DFT results

Calculations on trigonal MgZn2O3 in P3m1 with GGA-PBE yield a calculated lowest direct bandgap of 1.322 eV. As measured, MgZn2O3 (alloy, P63mc) has a band gap of 3.99 eV (film, optical transmission).
Calculations on an atomically thin sheet of trigonal GeBrI in P3m1 (1-layer) with rev-vdW-DF2 yield a calculated lowest direct bandgap of 2.748 eV.
Calculations on a (11-20) slab of trigonal In3AlP4 in P3m1 (thickness t = 8.1 Å) with HSE06@PBE yield a calculated lowest direct bandgap of 2.445 eV. When In3AlP4 (alloy, P63mc) is measured, the band gap is 2.05 eV (nanostructure, 300 K, cathodoluminescence).
With PBE+D3(BJ), we obtain for an atomically thin sheet of trigonal WSSe in P-3m1 (1-layer) a calculated lowest direct bandgap of 1.815 eV. Measurements on WSSe (alloy, P63/mmc) find an optical gap of 1.77 eV (1 layer, micro-photoluminescence peak).
With HSE06@PBE, we obtain for a (110) slab of zinc blende aluminium nitride (thickness t = 7.8 Å) a calculated lowest direct bandgap of 3.955 eV. Experimentally, AlN (F-43m) has a smallest direct gap of 5.93 eV (film, spectroscopic ellipsometry).
Calculations on a (110) slab of tetragonal Pb2TeS in P4/mmm (thickness t = 12.6 Å) with HSE03 yield a calculated lowest direct bandgap of 0.822 eV.
Calculations on a (100) film of In2AlN3 (about 10 Å thick (on the ordered crystal's own axes), with Sb for the outermost In) with GGA-PBEsol yield a calculated lowest direct bandgap of 1.833 eV.
With r²SCANh, we obtain for a (11-20) slab of 3R-copper indium oxide (thickness t = 5.0 Å) a calculated lowest direct bandgap of 1.238 eV.
Calculations on rhombohedral In2Ga2AlAs5 in R3m with GGA-PBEsol (remark: doubtful: the gap is so narrow that the bands may be crossed or inverted) yield a calculated lowest direct bandgap of 0.035 eV.
Calculations on InGaSe2 in Cm with HSE06@PBE yield a calculated lowest direct bandgap of 1.157 eV.
With WC, we obtain for a (001) slab of tetragonal ScInN2 in I4_1/amd (thickness t = 9.1 Å) a calculated lowest direct bandgap of 0.830 eV.
With LDA, we obtain for monoclinic barium diselenide in C2/c a calculated lowest direct bandgap of 0.471 eV.
Calculations on wolframite-type ScTaO4 in P2/c with WC yield a calculated lowest direct bandgap of 4.037 eV.
Calculations on CdHgZn2S4 in P3m1 with GGA-PBE yield a calculated lowest direct bandgap of 0.818 eV.
Calculations on a (110) slab of tetragonal lithium nitride hydride in I4_1/a (thickness t = 8.5 Å) with RPBE yield a calculated lowest direct bandgap of 1.966 eV.
Calculations on the (11-20) surface of InGaP2 in P3m1 (8.1 Å film) with HSE06@PBE yield a calculated lowest direct bandgap of 2.323 eV. As measured, bulk InGaP2 (alloy, F-43m) has a band gap of 1.9 eV (295 K).